According to r2SCAN+D3(BJ)-ATM, a sheet of ScBr3 has an electron affinity (EA) of 4.13 eV.

At the HSE06 level, a (010) film of Ca2VO4 (about 14 Å thick (on the ordered crystal's own axes), with Mg for the outermost Ca) shows an electron affinity (EA) of 2.85 eV.

According to r2SCAN+D3(BJ)-ATM, the (11-20) surface plane of rhombohedral YAlCO (space group R-3m) (5.2 Å slab) has an electron affinity (EA) of 2.78 eV.

According to HISS, a sheet of monoclinic CaMnCl6 (space group C2) (2-layer-thick film) has an electron affinity (EA) of 6.61 eV.

According to PBEsol, the (11-20) surface plane of trigonal ScInN2 (space group P3m1) (7.1 Å slab) has an electron affinity (EA) of 3.49 eV.

At the PBEsol level, the (11-20) surface plane of trigonal RbKAg2Te2 (space group P-3m1) (9.5 Å slab) shows an electron affinity (EA) of 2.85 eV.

At the LDA level, a sheet of Hf2SnS4Se2 (space group Cm) (2 layers) (remark: doubtful) shows an electron affinity (EA) of 5.53 eV.

According to r2SCAN, the (10-10) surface plane of hexagonal SrTe (space group P63/mmc) (11.9 Å slab) has an electron affinity (EA) of 3.11 eV. When SrTe (Fm-3m) is measured, the electron affinity is 2.4 eV (temperature dependence of conductivity and thermionic emission).

According to PBEsol, a sheet of Sn3TeSeS4 (remark: doubtful) has an electron affinity (EA) of 5.06 eV.

At the HSE06 level, the (100) surface plane of orthorhombic Sr2CdAs2 (space group Cmc21) (4.4 Å slab) shows an electron affinity (EA) of 2.60 eV.

At the HISS level, the (100) surface plane of orthorhombic Na2PtS2 (space group Cmc21) (3.6 Å slab) shows an electron affinity (EA) of 2.61 eV.

According to r2SCAN+D3(BJ)-ATM, a sheet of RhTeBr (space group C2/m) (2 layers) has an electron affinity (EA) of 4.43 eV.

According to HSE06, the (110) surface plane of orthorhombic Sr2PtH6 (space group Cmce) (5.1 Å slab) has an electron affinity (EA) of 1.61 eV.

At the N12-SX level, the (010) surface plane of orthorhombic HfTi2SiO8 (space group Imm2) (9.7 Å slab) shows an electron affinity (EA) of 5.09 eV.

At the HSE06 level, the (100) surface plane of monoclinic RbKBi2O4 (space group C2) (9.8 Å slab) shows an electron affinity (EA) of 2.50 eV.

At the r2SCAN level, the (10-11) surface plane of ilmenite-type ZnSnO3 (space group R-3) (8.7 Å slab) shows an electron affinity (EA) of 5.23 eV.